Simulation summary

| Crystal | Space group | Case | measured | Theory | Remark | Result |
|---|---|---|---|---|---|---|
| Ge<sub>2</sub>MnNb | P2<sub>1</sub> | - | - | DFT (r2SCAN) | - | net moment 0.66 μB per atom |
| Ga<sub>6</sub>La | Pm-3m | - | - | DFT (r2SCAN) | doubtful: the average over energy may be far from the value at the Fermi level itself, and can even change the other way | density of states within about 0.2 eV of the Fermi level 1.744 states/eV per atom |
| MnAg | Pm-3m | - | - | DFT (LDA) | not the ground state; without LO-TO splitting | top optical phonon 206 cm⁻¹ |
| MgS<sub>6</sub>Zn<sub>5</sub> | Cm | external pressure of 8 GPa | - | DFT-PBE | - | longest distance from Mg to its first shell of neighbours 2.369 Å; change in volume -9.296 % |
| Sn2Al | I4/mmm | on the lattice of In2Al | - | DFT-PBE | doubtful: the k-mesh, or the interpolation on it, may be too coarse | density of states within about 0.2 eV of the Fermi level 0.570 states/eV per atom; mean Fermi velocity 10.91 10⁵ m/s |
| H<sub>2</sub>KNaTe<sub>2</sub> | Pm | - | - | DFT-PBE | - | volume 29.0 Å³ per atom |
| BaIP | Cc | - | - | HSE06@PBE | - | calculated smallest direct gap 0.886 eV |
| WSSe | P-3m1 | +1.5% uniaxial strain along [11-20], other dimensions held | WSSe (P3m1): optical gap 1.9 eV (film, 1 layer, 0 K, photoluminescence) | MS2 | - | calculated band gap 0.81 eV |